Computed values

AlNiO3 in #148 was studied in r²SCAN, where its total magnetic moment per atom equals 0.20 μB/atom.

Within HSE, Co7In in Fm-3m (remark: doubtful: the cell isn't fully relaxed) is found to have a total magnetic moment per atom of 1.64 μB/atom.

Au2Ti in #139 (+0.8% strain applied along the [100] axis) was studied in r²SCAN, where its total magnetic moment per atom equals 0.18 μB/atom.

Ti2Si2O7 in C2/m was studied in r²SCAN (remark: doubtful: it relaxed to a cell whose proportions differ from the given one's by over 8%), where its total magnetic moment per atom equals 0.18 μB/atom.

Within LDA (VWN), Au2Co2Mo in #164 is found to have a total magnetic moment per atom of 0.41 μB/atom.

Ni2Mn in #227 was studied in WC (remark: not the ground state), where its total magnetic moment per atom equals 1.63 μB/atom.

AgMn2GaSe4 in I-42m (on the lattice of AgCd2GaSe4) was studied in HSE, where its total magnetic moment per atom equals 1.25 μB/atom.

AlCoRuMn in #216 was studied in GGA-PBEsol, where its total magnetic moment per atom equals 0.75 μB/atom.

Within r²SCAN, NiCrP in #189 is found to have a total magnetic moment per atom of 1.01 μB/atom. Measurements on NiCrP (Pnma) find a saturation moment per atom of 0.272 μB (polycrystal, 4.2 K, SQUID magnetometry).

SnMnNa2Te4 in #81 was studied in LDA, where its total magnetic moment per atom equals 0.00 μB/atom.

Within mBEEF, InHgMoF6 in #149 is found to have a total magnetic moment per atom of 0.11 μB/atom.

Within HSE, CoYC in #131 is found to have a total magnetic moment per atom of 0.65 μB/atom.